Experiment gives SnO2 (rutile, P42/mnm) an ionisation energy of 8.5 eV. The (100) facet of rutile SnO2 (thickness t = 11.9 Å) was studied in PBEsol, where its ionization potential (IP) equals 8.05 eV.
Within PBE, In3AsSb2 (Imm2, No. 44) is found to have an a-axis lattice constant of 4.598 Å, a lattice parameter b of 13.77 Å, a c lattice constant of 6.465 Å, a theoretical density of 5.379 g cm⁻³, a mean nearest-neighbour distance of 2.749 Å and a smallest interatomic separation of 2.684 Å.
Within PBE, the (001) facet of Fe4Co (I4/mmm, No. 139) (thickness t = 21.4 Å) is found to have a net magnetic moment μ of 2.43 μB per atom.
Within r²SCAN, neutral antisite Zn on the Cu sublattice (Zn_Cu) in CuZnS2 (P-4m2, No. 115) (32-atom supercell, elemental reference states) is found to have an E_form of -1.39 eV.
Within PBEsol, ordered Ta0.5Nb0.5As0.5P0.5 (Imm2, No. 44) is found to have a N(E) within ~0.2 eV of EF of 0.163 states/eV per atom and a mean Fermi speed of 3.522 10⁵ m/s.
A neutral interstitial H atom (H_i) in orthorhombic perovskite BaPbO3 (30 atoms per supercell) was studied in r²SCAN, where its max. displacement of host atoms equals 0.573 Å.
Within r²SCAN, Ba4I7Cl (Pm) is found to have an average high-frequency dielectric constant of 3.896 and an orientationally averaged refractive index in the long-wavelength limit of 1.974.
In experiments on SiO2 (amorphous), the ionisation energy is 9.4 eV. The (0001) surface of α-quartz SiO2 (P3221) (5.5 Å film) was studied in RPBE+D3, where its ionization potential (IP) equals 8.18 eV.
A two-dimensional structure of vulcanite (CuTe) (3-layer) was studied in PBE+D3, where its N(E) within ~0.2 eV of EF equals 0.385 states/eV per atom.
As measured, HfN (Fm-3m) has a band gap of 0 eV (a metal, no gap). HfN (I4/mmm, No. 139) was studied in LDA, where its calculated bandgap energy equals 0.00 eV.
Within LDA, Ga substituting for Ge in W2GeSi3 (Cm) (25% Ga) is found to have a N(E) within ~0.4 eV of EF of 0.212 states/eV per atom.
Within r²SCAN, a neutral Al vacancy (V_Al) (site 3 of 4) in a sheet of ordered AlTe0.5Se0.125S0.375 (32 atoms per supercell) is found to have a vertical height h between the lowest and highest atoms of 5.584 Å, an average outward displacement of the defect's nearest neighbors of -0.235 Å and a max. displacement of host atoms of 1.613 Å.
ordered TiSn0.5Ge0.5O4 (Immm, No. 71) was studied in MACE-MPA-0 (machine-learned potential), where its Hill shear modulus equals 98.97 GPa, its Hill-averaged Young's modulus equals 252.5 GPa, its ω_max(Γ) of the simulation cell equals 762.3 cm^-1, its νH equals 0.276, its polycrystalline P-wave velocity equals 7.798 km s⁻¹ and its polycrystalline transverse sound velocity equals 4.341 km s⁻¹.
The (11-20) facet of In2AlP3 (P3m1, No. 156) (thickness t = 6.2 Å) was studied in HSE06, where its calculated Eg^dir equals 1.501 eV.
Within PBE+D3(BJ), ZrSe2 (P-3m1, No. 164) ((0001) biaxial strain, ε∥ = +1%) is found to have a calculated occupied-unoccupied gap of 0.064 eV.
ordered Cd0.25Zn0.75O (P3m1, No. 156) was studied in PBEsol, where its calculated occupied-unoccupied gap equals 0.116 eV.